r²SCAN gives YBeZn4 [P-6m2] a B_0 of 96 GPa.
r2SCAN+rVV10 gives RbBC7 [Ama2] a B_0 of 105 GPa.
r²SCAN predicts that ScTaN2 [P63/mmc, hexagonal] has a B_0 of 293 GPa.
r2SCAN+U gives Li2NiGeO4 [Imma, orthorhombic] a B_0 of 151 GPa.
r2SCAN+rVV10 predicts that Li5AsH2 [Cmmm, orthorhombic] has a B_0 of 34 GPa.
r²SCAN predicts that MgS [P-43m, cubic] has a B_0 of 29 GPa. In the lab, MgS (Fm-3m) shows a bulk modulus of 78.9 GPa (powder, high-pressure equation of state).
r2SCAN+rVV10 predicts that Tl4SnS3 [P21/c, monoclinic] has a B_0 of 22 GPa.
r2SCAN+U predicts that spinel Ni2GeO4 has a B_0 of 208 GPa. Experimentally, it has a bulk modulus of 203 GPa.
r²SCAN gives Na3BI6 [C2/m, monoclinic] a B_0 of 7 GPa.
GGA-PBEsol predicts that Sc2Fe3Si [P63/mmc] has a B_0 of 156 GPa.
r²SCAN predicts that Hf2Mn2CoGa [C2/m] has a B_0 of 133 GPa.
r²SCAN predicts that Pb2BiO6 [P-3, trigonal] has a B_0 of 100 GPa.
r2SCAN+U gives MnV4O5 [C2/m, monoclinic] a B_0 of 175 GPa.
GGA-PBEsol gives Ti4Mn2C5As [P63/mmc, hexagonal] a B_0 of 243 GPa.
r²SCAN gives Ca3Fe2B4C4AsP [Aea2, orthorhombic] a B_0 of 109 GPa.
r2SCAN+rVV10 gives BiSiTe3 [R-3] a B_0 of 23 GPa.
r2SCAN+rVV10 predicts that Be4As2S [P-4m2, tetragonal] has a B_0 of 88 GPa.
r²SCAN gives SmBiO4 [P21/c, monoclinic] a B_0 of 154 GPa.
r²SCAN gives ThFe2SnC [Cmcm] a B_0 of 122 GPa.
r2SCAN+U+rVV10 predicts that Rb2MnCl4 [I4/mmm, tetragonal] has a B_0 of 25 GPa.
r2SCAN+U gives Cu5MgO8 [I-4m2, tetragonal] a B_0 of 175 GPa.
r2SCAN+U gives Fe2O3 [Ia-3] a B_0 of 202 GPa. Experiment gives Fe2O3 (hematite, R-3c) a bulk modulus of 203 GPa (298 K).
r²SCAN predicts that Fe2AlB2 [Pbam] has a B_0 of 246 GPa. Measurements on Fe2AlB2 (Cmmm) find a bulk modulus of 162.4 GPa (298 K, mechanical resonance).
r2SCAN+U+rVV10 predicts that Co2B6O9ClF2(NO3) [P3, trigonal] has a B_0 of 68 GPa.